{"compound": "Ga₂NP", "space_group": "Pmc2₁", "method": "PET-MAD-S 1.6 (machine-learned potential)", "B_0 [GPa]": 119}
{"compound": "orthorhombic thallium monoiodide", "method": "r2SCAN+rVV10", "B_0 [GPa]": 18, "observed": "bulk modulus = 17.1 GPa"}
{"compound": "HfTa2N3", "space_group": "P-3m1", "method": "PET-MAD-S 1.6 (machine-learned potential)", "B_0 [GPa]": 254}
{"compound": "Ti3CN2", "space_group": "C2/c", "method": "GFN1-xTB (tight binding)", "B_0 [GPa]": 246}
{"compound": "HgMg₂S₂Se", "space_group": "P3m1", "method": "LDA", "B_0 [GPa]": 56}
{"compound": "cubic caesium lead fluoride", "method": "MACE-MPA-0 (machine-learned potential)", "B_0 [GPa]": 38}
{"compound": "full-Heusler MnCo₂Si", "method": "r2SCAN", "B_0 [GPa]": 237}
{"compound": "CoCu", "space_group": "P4/nmm", "method": "EAM (force field)", "B_0 [GPa]": 136}
{"compound": "CrReO6", "space_group": "P4mm", "method": "PET-OMat-S (machine-learned potential)", "remark": "doubtful: it relaxed to a cell whose proportions differ from the given one's by over 8%", "B_0 [GPa]": 44}
{"compound": "HfZr₃Si₄", "space_group": "Pm", "method": "SevenNet-0 (machine-learned potential)", "B_0 [GPa]": 141}
{"compound": "HgMgSeTe", "space_group": "R3m", "method": "MACE-MPA-0 (machine-learned potential)", "B_0 [GPa]": 37}
{"compound": "magnesium silicon nitride (MgSiN₂)", "space_group": "P3m1", "method": "SevenNet-l3i5 (machine-learned potential)", "B_0 [GPa]": 160, "observed": "MgSiN2 (Pna21): bulk modulus = 184 GPa (powder)"}